{"compound": "RbAg2VBr6", "space_group": "P1", "method": "r2SCAN+U+rVV10", "ΔE_f [eV atom⁻¹]": -0.94}
{"compound": "tetragonal Ca2Pd3AuGa4", "space_group": "P-4m2", "method": "r2SCAN meta-GGA", "plasma energy ħω_p [eV]": 5.20, "rms electron group velocity at E_F [×10⁵ m/s]": 6.40, "ρ·λ [×10⁻¹⁶ Ω m²]": 12.3, "lowest Drude plasma frequency [eV]": 4.21, "maximum Drude plasma frequency [eV]": 5.63, "product of bulk resistivity and mean free path (ρ_0λ) along the optimal axis [×10⁻¹⁶ Ω m²]": 10.3}
{"compound": "tetragonal Sr2BiAs2", "space_group": "P4/mbm", "method": "r2SCAN+rVV10", "EFG V_zz (Sr) [×10²¹ V/m²]": -4.64, "quadrupole asymmetry parameter for strontium": 0.96, "Sr quadrupolar coupling constant C_Q (absolute value) [MHz]": 34.2, "position of the highest-frequency peak in the strontium NQR spectrum [MHz]": 5.25, "EFG V_zz (Bi) [×10²¹ V/m²]": -65.7, "quadrupole asymmetry parameter for bismuth": 0.00}
{"compound": "orthorhombic Sr2NiCu3", "space_group": "Fmmm", "method": "r2SCAN meta-GGA", "ε″ (interband, 0.5 eV)": 29, "ε″ (interband, 0.75 eV)": 20, "ε″ (interband, 1 eV)": 18, "ε″ (interband, 1.25 eV)": 16, "ε″ (interband, 1.5 eV)": 17, "ε″ (interband, 2 eV)": 13}
{"compound": "monoclinic Zr4Co3Ge", "space_group": "Pm", "method": "r2SCAN meta-GGA", "EFG V_zz (Ge) [×10²¹ V/m²]": 6.09, "quadrupole asymmetry parameter for germanium": 0.58, "Ge quadrupolar coupling constant C_Q (absolute value) [MHz]": 28.8, "position of the highest-frequency peak in the germanium NQR spectrum [MHz]": 4.68}
{"compound": "orthorhombic Ba2Ir3As4", "space_group": "Fmmm", "method": "r2SCAN meta-GGA", "Re ε_r at 633 nm wavelength": 17, "imaginary part of the relative permittivity at 633 nm": 11}
{"compound": "rhombohedral Sc4CoIr2Zn", "space_group": "R-3m", "method": "r2SCAN meta-GGA", "per-atom electron population of the occupied Zn(3d) states": 9.9, "E_F-referenced center of mass of the occupied Zn 3d partial DOS [eV]": -7.49}
{"compound": "orthorhombic aluminum fluoride", "space_group": "Cmmm", "measured": "AlF3 (R-3c): volume = 10.92 Å³/atom (diffraction)", "method": "r2SCAN meta-GGA", "cell volume per atom [Å³ per atom]": 12.4}
{"compound": "cubic Cs2AgLuF6", "space_group": "Fm-3m", "method": "r2SCAN + spin-orbit coupling", "band gap E_g including spin-orbit coupling (r2SCAN) [eV]": 3.75}
{"compound": "rhombohedral La4P2Te", "space_group": "R-3m", "method": "r2SCAN+rVV10", "DOS(E_F) [per eV per atom]": 0.46}
{"compound": "monoclinic AcCrRuO6", "space_group": "C2", "method": "r2SCAN+U", "ΔE to next VB (same spin) [eV]": 0.43}
{"compound": "tetragonal ScCoAs2", "space_group": "P4/nmm", "method": "r2SCAN meta-GGA", "CIELAB lightness": 80, "CIELAB a* (+ red, − green)": 1, "b* (CIELAB color)": 6, "chroma in the CIE L*a*b* colour space": 6}
{"compound": "NaPuVCl6", "space_group": "P-31c", "method": "r2SCAN+U+rVV10 shifted to the HSE06 gap", "direct optical absorption onset E_onset at 1 μm⁻¹ [eV]": 2.88, "calculated E_onset − E_g [eV]": 0.12, "direct optical absorption onset E_onset at 10 μm⁻¹ [eV]": 5.22, "absorption coefficient at 589 nm from direct transitions [per μm]": 0.00, "photovoltaic efficiency limit of a 0.5 μm film from direct optical transitions [%]": 4.6}
{"compound": "tetragonal LaY4Mg", "space_group": "P4/mmm", "method": "r2SCAN meta-GGA", "ε″ (interband, 0.5 eV)": 37, "ε″ (interband, 0.75 eV)": 30, "ε″ (interband, 1 eV)": 31, "ε″ (interband, 1.25 eV)": 30, "ε″ (interband, 1.5 eV)": 21, "ε″ (interband, 2 eV)": 17}
{"compound": "orthorhombic Mg2NiPdAs2", "space_group": "Ibam", "method": "r2SCAN meta-GGA", "average partial charge on magnesium by Bader partitioning [e]": 1.62, "average partial charge on nickel by Bader partitioning [e]": -0.15, "average partial charge on palladium by Bader partitioning [e]": -0.71, "average partial charge on arsenic by Bader partitioning [e]": -1.19}
{"compound": "trigonal CoPdSb2", "space_group": "P-3m1", "method": "r2SCAN meta-GGA", "remark": "metallic, and in good metals electrons carry most of the heat", "K/G": 2.27, "longitudinal sound velocity v_L [km s⁻¹]": 4.51, "transverse elastic wave velocity v_t [km s⁻¹]": 2.38, "Debye velocity [km s⁻¹]": 2.66, "Debye temperature (Θ_D) [K]": 299, "κ_ph,min [W m⁻¹ K⁻¹]": 0.74}